Computed values

When KIrTe2 (potassium iridium telluride) (P-3m1) (element: Te) is calculated with r2SCAN+rVV10, harmonic, the minimum optical phonon frequency at q = 0 (r2SCAN, imaginary given as negative) is 98 cm⁻¹, the highest Γ-point phonon frequency without LO-TO splitting (r2SCAN) is 183 cm⁻¹, the minimum r2SCAN phonon frequency at cell-doubling zone-boundary points (negative if imaginary) is 29 cm⁻¹, the frequency of the leading phonon instability in r²SCAN (negative, 0 if no mode is unstable) is 0 cm⁻¹, the ω_max (r2SCAN) is 186 cm⁻¹ and the average phonon frequency (r2SCAN) is 131 cm⁻¹.
When SrPtSb-type BaPtAs is calculated with r2SCAN+rVV10, harmonic, the minimum optical phonon frequency at q = 0 (r2SCAN, imaginary given as negative) is 72 cm⁻¹, the highest Γ-point phonon frequency without LO-TO splitting (r2SCAN) is 198 cm⁻¹, the minimum r2SCAN phonon frequency at cell-doubling zone-boundary points (negative if imaginary) is 49 cm⁻¹, the frequency of the leading phonon instability in r²SCAN (negative, 0 if no mode is unstable) is 0 cm⁻¹, the ω_max (r2SCAN) is 209 cm⁻¹ and the average phonon frequency (r2SCAN) is 103 cm⁻¹.
We ran r2SCAN, harmonic on intermetallic Nb2Sn (Cmcm) (element: Sn) and found that its minimum optical phonon frequency at q = 0 (r2SCAN, imaginary given as negative) is 92 cm⁻¹, its highest Γ-point phonon frequency without LO-TO splitting (r2SCAN) is 225 cm⁻¹, its minimum r2SCAN phonon frequency at cell-doubling zone-boundary points (negative if imaginary) is 59 cm⁻¹, its frequency of the leading phonon instability in r²SCAN (negative, 0 if no mode is unstable) is 0 cm⁻¹, its ω_max (r2SCAN) is 231 cm⁻¹ and its average phonon frequency (r2SCAN) is 163 cm⁻¹.
When ScAlSe3 (C2/m) is calculated with r2SCAN+rVV10, harmonic, the minimum optical phonon frequency at q = 0 (r2SCAN, imaginary given as negative) is 40 cm⁻¹, the highest Γ-point phonon frequency without LO-TO splitting (r2SCAN) is 412 cm⁻¹, the minimum r2SCAN phonon frequency at cell-doubling zone-boundary points (negative if imaginary) is 14 cm⁻¹, the frequency of the leading phonon instability in r²SCAN (negative, 0 if no mode is unstable) is 0 cm⁻¹, the ω_max (r2SCAN) is 447 cm⁻¹ and the average phonon frequency (r2SCAN) is 187 cm⁻¹.
In experiments on LiOH (P4/nmm), the highest zone-centre phonon is 3678 cm⁻¹ (powder, infrared absorption). When lithium hydroxide (I41/acd) is calculated with r2SCAN, harmonic, the minimum optical phonon frequency at q = 0 (r2SCAN, imaginary given as negative) is 144 cm⁻¹, the highest Γ-point phonon frequency without LO-TO splitting (r2SCAN) is 3709 cm⁻¹, the minimum r2SCAN phonon frequency at cell-doubling zone-boundary points (negative if imaginary) is 106 cm⁻¹, the frequency of the leading phonon instability in r²SCAN (negative, 0 if no mode is unstable) is 0 cm⁻¹, the ω_max (r2SCAN) is 3709 cm⁻¹ and the average phonon frequency (r2SCAN) is 812 cm⁻¹.
When Li6TlGe (lithium thallium germanide) (P4/mmm) (at: M) is calculated with r2SCAN, harmonic, the minimum optical phonon frequency at q = 0 (r2SCAN, imaginary given as negative) is 66 cm⁻¹, the highest Γ-point phonon frequency without LO-TO splitting (r2SCAN) is 416 cm⁻¹, the minimum r2SCAN phonon frequency at cell-doubling zone-boundary points (negative if imaginary) is 14 cm⁻¹, the frequency of the leading phonon instability in r²SCAN (negative, 0 if no mode is unstable) is 0 cm⁻¹, the ω_max (r2SCAN) is 431 cm⁻¹ and the average phonon frequency (r2SCAN) is 240 cm⁻¹.
In experiments on MoO3 (orthorhombic alpha, Pnma), the highest zone-centre phonon is 996 cm⁻¹ (300 K, micro-Raman). We ran r2SCAN+rVV10, harmonic on molybdenum trioxide (Cmcm) and found that its minimum optical phonon frequency at q = 0 (r2SCAN, imaginary given as negative) is 94 cm⁻¹, its highest Γ-point phonon frequency without LO-TO splitting (r2SCAN) is 968 cm⁻¹, its minimum r2SCAN phonon frequency at cell-doubling zone-boundary points (negative if imaginary) is -81 cm⁻¹, its frequency of the leading phonon instability in r²SCAN (negative, 0 if no mode is unstable) is -81 cm⁻¹ and its ω_max (r2SCAN) is 1050 cm⁻¹.
We ran r2SCAN, harmonic on CsCl-type LaZn (Pm-3m) (at: M) and found that its minimum optical phonon frequency at q = 0 (r2SCAN, imaginary given as negative) is 117 cm⁻¹, its highest Γ-point phonon frequency without LO-TO splitting (r2SCAN) is 117 cm⁻¹, its minimum r2SCAN phonon frequency at cell-doubling zone-boundary points (negative if imaginary) is -14 cm⁻¹, its frequency of the leading phonon instability in r²SCAN (negative, 0 if no mode is unstable) is -14 cm⁻¹, its ω_max (r2SCAN) is 124 cm⁻¹ and its r2SCAN minimum phonon frequency at M (imaginary modes shown as negative) is -14 cm⁻¹.
We ran r2SCAN, harmonic on ScRhH3 (scandium rhodium hydride) (Cmcm) and found that its minimum optical phonon frequency at q = 0 (r2SCAN, imaginary given as negative) is 146 cm⁻¹, its highest Γ-point phonon frequency without LO-TO splitting (r2SCAN) is 1778 cm⁻¹, its minimum r2SCAN phonon frequency at cell-doubling zone-boundary points (negative if imaginary) is 63 cm⁻¹, its frequency of the leading phonon instability in r²SCAN (negative, 0 if no mode is unstable) is 0 cm⁻¹, its ω_max (r2SCAN) is 1784 cm⁻¹ and its average phonon frequency (r2SCAN) is 710 cm⁻¹.
When La2CF (R-3m) is calculated with r2SCAN+rVV10, harmonic, the minimum optical phonon frequency at q = 0 (r2SCAN, imaginary given as negative) is 37 cm⁻¹, the highest Γ-point phonon frequency without LO-TO splitting (r2SCAN) is 428 cm⁻¹, the minimum r2SCAN phonon frequency at cell-doubling zone-boundary points (negative if imaginary) is 7 cm⁻¹, the frequency of the leading phonon instability in r²SCAN (negative, 0 if no mode is unstable) is 0 cm⁻¹, the ω_max (r2SCAN) is 430 cm⁻¹ and the average phonon frequency (r2SCAN) is 197 cm⁻¹.
Experimentally, PbSO4 (Pnma) has a highest zone-centre phonon of 1157 cm⁻¹ (Raman). When PbSO4 (Cmcm) (element: Pb) is calculated with r2SCAN, harmonic, the minimum optical phonon frequency at q = 0 (r2SCAN, imaginary given as negative) is 10 cm⁻¹, the highest Γ-point phonon frequency without LO-TO splitting (r2SCAN) is 1105 cm⁻¹, the minimum r2SCAN phonon frequency at cell-doubling zone-boundary points (negative if imaginary) is 13 cm⁻¹, the frequency of the leading phonon instability in r²SCAN (negative, 0 if no mode is unstable) is 0 cm⁻¹, the ω_max (r2SCAN) is 1195 cm⁻¹ and the average phonon frequency (r2SCAN) is 437 cm⁻¹.
We ran r2SCAN, harmonic on Ca2ScSbO6 (R3) and found that its minimum optical phonon frequency at q = 0 (r2SCAN, imaginary given as negative) is 114 cm⁻¹, its highest Γ-point phonon frequency without LO-TO splitting (r2SCAN) is 766 cm⁻¹, its minimum r2SCAN phonon frequency at cell-doubling zone-boundary points (negative if imaginary) is 91 cm⁻¹, its frequency of the leading phonon instability in r²SCAN (negative, 0 if no mode is unstable) is 0 cm⁻¹, its ω_max (r2SCAN) is 768 cm⁻¹ and its average phonon frequency (r2SCAN) is 347 cm⁻¹.